r²SCAN predicts that In₂B₃N₃Sb₂ (space group #8) (at 5 GPa) has a volume of 15.6 Å³ per atom.
PBE gives ordered InSb₀.₅As₀.₅ (space group #115) (P4̄m2 ordered phase, 67% dissimilar pairs) a volume of 32.7 Å³ per atom.
PBE+D3 predicts that red copper oxide (space group #224) (+1.5% uniaxial strain parallel to [111]) has a volume of 13.2 Å³ per atom. As measured, unstrained Cu2O (Pn-3m) has a volume of 12.97 Å³/atom (diffraction).
PBEsol gives GeSiCSn (space group #31) a volume of 18.2 Å³ per atom.